DFT results

CuInSSe [P3m1], (11-20) facet, 6.0 Å slab; WC; VBM depth below vacuum: 5.11 eV
Na6SbBi [P-6m2], (11-20) facet, 10.7 Å slab; HSE06; VBM depth below vacuum: 3.67 eV
KLaHf2O6 [I-42m], (100) facet, 8.5 Å slab; PBEsol; VBM depth below vacuum: 5.90 eV
HfO2 [Pbca], (001) facet, 15.1 Å slab; HSE06@PBE; VBM depth below vacuum: 8.35 eV
MgCdZn2S4 [R3m], (11-20) surface, 5.9 Å film; PBEsol; VBM depth below vacuum: 6.04 eV
ordered Ga0.8Al0.2Sb [Imm2], (100) facet, 8.7 Å slab; LDA; VBM depth below vacuum: 4.72 eV
ordered GaTe0.5Se0.5 [P3m1], free-standing 2D crystal, 3-layer-thick film; revPBE+D3(BJ) (remark: doubtful); VBM depth below vacuum: 4.95 eV
SnSb2Te4 [R-3m], free-standing 2D crystal, 2-layer-thick film; HSEsol; VBM depth below vacuum: 4.96 eV
anti-CdCl2-type Cs2O, (11-20) facet, 18.6 Å slab; HSE06@PBE; VBM depth below vacuum: 3.27 eV
ScCu2InO4 [C2/m], (010) surface, 4.9 Å film; PBEsol+U; VBM depth below vacuum: 4.50 eV
chalcopyrite CuInSe2 [I-42d], (110) surface, 4.2 Å film; PW91; VBM depth below vacuum: 5.32 eV [expt.: CuInSe2 (I-42d): ionisation energy 5.65 eV (single crystal, (011) face, photoelectron spectroscopy)]
ZnAs [Pbca], (100) facet, 8.6 Å slab; HSE06@PBE; VBM depth below vacuum: 5.41 eV
BiSbSe2Te [R3m], sheet, 1 layer; r2SCAN+D3(BJ); VBM depth below vacuum: 5.77 eV
SnO [Pbcm], free-standing 2D crystal, 1 layer thick; rev-vdW-DF2; VBM depth below vacuum: 5.21 eV [expt.: SnO (P4/nmm): ionisation energy 4.65 eV (film, p-type, measured in air, photoelectron spectroscopy in air)]
ordered In0.25Ga0.75P [P3m1], (11-20) facet, 4.0 Å slab; HSE06@PBE; VBM depth below vacuum: 6.21 eV
GaAl2P3 [P3m1], (11-20) facet, 7.7 Å slab; r²SCAN; VBM depth below vacuum: 5.89 eV
Ba2ZnMoO6 [Fm-3m], (110) surface, 5.8 Å film; WC; VBM depth below vacuum: 5.16 eV
Janus PtSSe, free-standing 2D crystal, 1 layer thick; LDA (remark: doubtful); VBM depth below vacuum: 6.54 eV
ordered GaSe0.5S0.5 [P3m1], free-standing 2D crystal, 2-layer-thick film; PBE+D3(BJ) (remark: doubtful); VBM depth below vacuum: 5.95 eV
InSbSe3 [R3m], free-standing 2D crystal, 1 layer thick; rVV10 (remark: doubtful); VBM depth below vacuum: 5.98 eV
Cd2SSe [P3m1], (11-20) surface, 8.6 Å film; PBE; VBM depth below vacuum: 5.98 eV
Cr2I2ClBr3, sheet; MS2 (remark: doubtful); VBM depth below vacuum: 6.68 eV
ordered Ga0.5Al0.5As [Pmn21], (110) facet, 7.2 Å slab; HSE06@PBE; VBM depth below vacuum: 4.68 eV
InGa2As3 [Imm2], (100) facet, 4.1 Å slab; PBE0@PBE; VBM depth below vacuum: 5.90 eV
Al6P4SbAs [Cm], (010) facet, 17.9 Å slab; LDA; VBM depth below vacuum: 5.12 eV
NaI [Fm-3m], (110) facet, 9.1 Å slab; vdW-DF-cx; VBM depth below vacuum: 5.76 eV [expt.: NaI (Fm-3m): ionisation energy 7.3 eV (photoemission threshold)]
WTiO4 [Imm2], (100) surface, 8.0 Å film; PBEsol; VBM depth below vacuum: 3.53 eV
BaSeS [Cc], (010) surface, 4.9 Å film; HSE06@PBE; VBM depth below vacuum: 5.93 eV
CaMgS2 [R-3m], (11-20) facet, 3.8 Å slab; PBEsol; VBM depth below vacuum: 5.07 eV
Sb2SSeTe [R3m], sheet, 2 layers; LDA (remark: doubtful); VBM depth below vacuum: 5.10 eV
rock-salt ZnO [Fm-3m], (001) surface, 6.5 Å film; HSE06@PBE; VBM depth below vacuum: 6.54 eV [expt.: ZnO (P63mc): ionisation energy 7.47 eV]
Ga6Te3Se2S, sheet; r²SCAN (remark: doubtful); VBM depth below vacuum: 5.28 eV